PET-OMat-S (machine-learned potential) predicts that La2Mn2O3Se2 [I4/mmm] has a volume of 19 Å³/atom.

PBEsol gives MgScZnPt [P4mm, #99] a volume of 17 Å³/atom.

PBEsol gives SrNa2SiS3Se [Cm, #8] a volume of 22 Å³/atom.

r²SCAN+D3(BJ) predicts that Sn4SSe7 [P3m1, #156] has a volume of 26 Å³/atom.

r²SCAN gives ZrTa2C [Cmmm, #65] (+2% (001) biaxial strain) a volume of 17 Å³/atom.

Experimentally, unstrained AgAlS2 (I-42d) has a volume of 20.80 Å³/atom (diffraction). HSE06 predicts that chalcopyrite silver thioaluminate (+2.4% (001) biaxial strain) has a volume of 22 Å³/atom.

PET-OMat-S (machine-learned potential) gives Ta2PtCu3 [R-3m, #166] a volume of 14 Å³/atom.

PBEsol+U predicts that LuCo2Ge2 [I4/mmm, #139] has a volume of 15 Å³/atom.

Experiment gives CdO (Fm-3m) at ambient pressure a volume of 12.94 Å³/atom (diffraction). PET-OMat-S (machine-learned potential) predicts that CdO [F-43m] (at 9 GPa) has a volume of 16 Å³/atom.

LDA gives Li4IrCu [I422, #97] a volume of 15 Å³/atom.

r²SCAN-L gives WNi3 [P6_3/mmc, #194] a volume of 12 Å³/atom.

CAM-B3LYP gives Rb2TiBr4I2 [C2/m, #12] a volume of 38 Å³/atom.